Simulation summary

Crystal & Space group & Method & Volume [Å³ per atom] & experiment \\
\hline
lithium hexafluorostannate (Li2SnF6) & P-31m & r²SCAN+rVV10 & 10.5 & - \\
tantalum digermanide (TaGe2) & P6_222 & HSE06 hybrid DFT & 16.0 & volume = 15.79 Å³/atom (diffraction) \\
KCuTe & P6_3/mmc & r²SCAN+rVV10 & 27.9 & volume = 28.57 Å³/atom (diffraction) \\
Ca3AuI5 & P-3m1 & r²SCAN+rVV10 & 37.6 & - \\
Cs2Cu2HgSeS2 & Cmcm & r²SCAN+rVV10 & 30.4 & - \\
CrMnFe14Co6Al2 & Pmm2 & r2SCAN meta-GGA & 11.9 & - \\
Zr4TcPd11 & I4/mmm & r2SCAN meta-GGA & 16.0 & - \\
CaGdGaHfO6 & Pc & r2SCAN meta-GGA & 11.9 & - \\
Mg2HfSn3I14 & P1 & HSE06 hybrid DFT & 44.7 & - \\
Sc2Co3Ga & P-3m1 & r2SCAN meta-GGA & 14.0 & - \\
LuHf2Os6 & R-3m & r2SCAN meta-GGA & 16.8 & - \\
TaNbBC & Cmcm & r2SCAN meta-GGA & 11.4 & - \\